When CaAlSiN₃ [#9] is calculated with MS2, the mean atomic volume is 12 A^3/atom.
We ran rev-vdW-DF2 on PrB₆ [#221] and found that its mean atomic volume is 10 A^3/atom. Experiment gives it a volume of 10.00 Å³/atom (diffraction).
When perovskite BaZrS₃ is calculated with B3LYP, the mean atomic volume is 26 A^3/atom.
When Cs2CuNbSe4 [Fddd] is calculated with HSE06, the mean atomic volume is 35 A^3/atom. Experimentally, it has a volume of 33.39 Å³/atom (293 K, diffraction).
When double perovskite Cs₂TlAgBr₆ is calculated with revTPSS, the mean atomic volume is 35 A^3/atom.
We ran revPBE+D3 on L12 PdCu3 [Pm-3m] and found that its mean atomic volume is 12 A^3/atom. Measurements on it find a volume of 12.56 Å³/atom (diffraction).
We ran r2SCAN+D3 on lacunar spinel AlV₄S₈ [#216] and found that its mean atomic volume is 17 A^3/atom.
When AlB2-type LuB₂ is calculated with LAK, the mean atomic volume is 11 A^3/atom. Measurements on it find a volume of 11.26 Å³/atom (diffraction).
When MgCr₂O₄ [#227] is calculated with BLYP, the mean atomic volume is 11 A^3/atom. Measurements on it find a volume of 10.33 Å³/atom (diffraction).
We ran LAK on Na3WO4Cl [P4/nmm] and found that its mean atomic volume is 16 A^3/atom. Measurements on Na3WO4Cl (P4/nmm) find a volume of 16.83 Å³/atom (293 K, diffraction).
When Zn₂MoO₄(TeO₃) [#4] is calculated with LDA, the mean atomic volume is 13 A^3/atom. Experimentally, it has a volume of 14.14 Å³/atom (293 K, diffraction).
When lawsonite (CaAl₂Si₂O₇(OH)₂·H₂O) [#63] is calculated with BEEF-vdW, the mean atomic volume is 9 A^3/atom. As measured, it has a volume of 8.88 Å³/atom (295 K, diffraction).
We ran vdW-DF-cx on geikielite (MgTiO₃) and found that its mean atomic volume is 10 A^3/atom. In experiments on it, the volume is 10.25 Å³/atom (diffraction).
When CaB₆ [#221] is calculated with B3LYP, the mean atomic volume is 10 A^3/atom. In experiments on it, the volume is 10.17 Å³/atom (diffraction).
When ScPd [#221] is calculated with HSE06, the mean atomic volume is 18 A^3/atom. In the lab, it shows a volume of 17.69 Å³/atom (diffraction).
When cubic BaF₂ [#225] is calculated with rev-vdW-DF2, the mean atomic volume is 20 A^3/atom. Experiment gives BaF2 (Fm-3m) a volume of 19.86 Å³/atom (diffraction).
We ran BEEF-vdW on AuSe [C2/m] and found that its mean atomic volume is 27 A^3/atom. Measurements on AuSe (C2/m) find a volume of 23.02 Å³/atom (diffraction).
We ran RPBE on Na₂Ti₂As₂O [#139] and found that its mean atomic volume is 19 A^3/atom.
We ran PBE+D3 on full-Heusler Ru₂TiGe and found that its mean atomic volume is 14 A^3/atom.
When half-Heusler YNiSb is calculated with PBE0, the mean atomic volume is 21 A^3/atom. In the lab, it shows a volume of 20.96 Å³/atom (diffraction).
We ran r2SCANh on Bi₂WO₆ [#29] and found that its mean atomic volume is 14 A^3/atom. Measurements on Bi2WO6 (Pca21) find a volume of 13.55 Å³/atom (diffraction).
When CsOs2O6 [Fd-3m] is calculated with vdW-DF-cx, the mean atomic volume is 15 A^3/atom.
When Ag₂MoI₄O₁₄ [#15] is calculated with r2SCANh, the mean atomic volume is 15 A^3/atom. Experimentally, it has a volume of 14.80 Å³/atom (293 K, diffraction).
When benitoite (BaTiSi₃O₉) is calculated with r2SCAN0, the mean atomic volume is 13 A^3/atom. Measurements on it find a volume of 13.31 Å³/atom (diffraction).